Calculated properties

Y₄PtGa₃ [Imm2, #44] by r2SCAN meta-GGA -> formation energy -0.89 eV per atom
Cs8NaAu6 [R-3] by r2SCAN meta-GGA -> shear modulus of elasticity 5 GPa, elastic modulus 12 GPa
Nd₂TiO₅ [Pnma, #62], (210) facet by r2SCAN meta-GGA (remark: 4f levels left out) -> ionization energy 6.31 eV
SnIrTe [P2₁/c, #14], (100) facet by r2SCAN meta-GGA -> surface formation energy 0.94 J/m^2
MgCr2S4 [Fd-3m] by r2SCAN meta-GGA (remark: without scattering by spins) -> BTE-calculated LTC along the a axis at 300 K using r2SCAN 20.85 W/(m K), lattice thermal conductivity along the b axis at 300 K (BTE, r2SCAN) 20.85 W/(m K), κ_L,c(300 K) from DFT (r2SCAN) + phonon BTE 20.85 W/(m K), Tr(κ_L)/3 of the isotopically pure material at 300 K (BTE, r2SCAN functional) 21.26 W/(m K), highest principal lattice thermal conductivity (LTC) at 300 K from an r2SCAN phonon BTE calculation 20.85 W/(m K)
VRh₂ [Pnma, #62] by r2SCAN meta-GGA -> mass density 10.44 g/cc, decomposition energy (negative if stable) 8 meV atom⁻¹, cohesive energy 5.61 eV per atom, Fermi-level density of states 0.80 per eV per atom
YCu₂Sn₂ [P4/nmm, #129], (102) facet by r2SCAN meta-GGA -> workfunction 4.20 eV
Rb₃CuTe₂ [R3̄c, #167] by r2SCAN+rVV10 -> cell volume per atom 44.4 Å3/atom
double perovskite Ca₂AlTaO₆ by r2SCAN meta-GGA -> cell volume per atom 11.1 Å3/atom
Ni₅Pt₄ [I4/mmm, #139], (101) facet by r2SCAN meta-GGA -> workfunction 4.81 eV
hexagonal La₂O₃ [P3̄m1, #164] by r2SCAN meta-GGA (remark: without LO-TO splitting) -> maximum zone-center phonon frequency (no LO-TO splitting) 441 1/cm; vs expt.: highest zone-centre phonon 408 cm⁻¹ (single crystal, Raman spectroscopy)
TbNi₂Si₂ [I4/mmm, #139] by r2SCAN meta-GGA (remark: 4f levels left out) -> computed energy gap 0.00 eV